Simulation summary

Crystal & Symmetry & System & Functional & Remark & Result & lab value \\
\hline
platinum dibismuthide (PtBi$_2$) & P$\bar{3}$m1 & - & r2SCAN meta-GGA & - & crystal density 12.32 g/cm^3; energy relative to competing phases 54 meV atom⁻¹; atomization energy per atom 3.64 eV/atom; total density of states (TDOS) at E$_F$ 0.58 per eV per atom & PtBi2 (pyrite, Pa-3): density = 13.526 g/cm³ (298 K) \\
NaYTe$_2$ & R$\bar{3}$m & point defect $\mathrm{H_{i}}$ & the study of a defect (r2SCAN, against HSE06's band edges) & - & defect formation energy (DFE) with E$_F$ at the center of the band gap, under defect-favoring growth conditions 1.82 eV; ΔE$_{form}$(H_i, q = +1) at the VBM 1.15 eV & - \\
tantalum oxynitride (TaON) & R$\bar{3}$m & - & r2SCAN+D4 & - & mean atomic volume 12 Å³ per atom & TaON (P21/c): volume = 10.76 Å³/atom (diffraction) \\
TlTeF$_5$ & Pnma & - & r2SCAN meta-GGA & - & r2SCAN electronic dielectric constant 2.67 & - \\
Ni2TlP2 & I4/mmm & - & r2SCAN meta-GGA & - & ΔE$_f$ -0.3 eV/atom & - \\
TmNi2Ge2 & I4/mmm & - & r2SCAN meta-GGA & - & mean atomic volume 16 Å³ per atom & - \\
BaAcAl$_6$H & Pm & - & r2SCAN meta-GGA & - & magnetization M 0.0 μ_B/atom & - \\
1T-ZrS2 & P-3m1 & - & HSE06 hybrid DFT & - & theoretical minimum direct energy gap 2.36 eV & - \\
Na$_3$ErCl$_6$ & P2$_1$/c & - & PET-OMat corrected by r2SCAN+rVV10, by classical dynamics & the mean slope of a curved Arrhenius plot & activation energy for Na diffusion with 2% Na vacancies from MD with a DFT-corrected potential 0.40 eV & - \\
YLF (LiYF$_4$) & I4$_1$/a & - & r2SCAN meta-GGA & - & E$_{ST}$(h⁺) 1.87 eV; position of the hole polaron level relative to the valence band edge 5.27 eV & - \\
Zr$_5$Ga$_4$ (11$\bar{2}$2) & P6$_3$/mcm & - & r2SCAN meta-GGA & - & work function Φ 4.0 eV & - \\
Hf$_2$GaN & P6$_3$/mmc & - & r2SCAN meta-GGA & - & mean atomic volume 15 Å³ per atom & - \\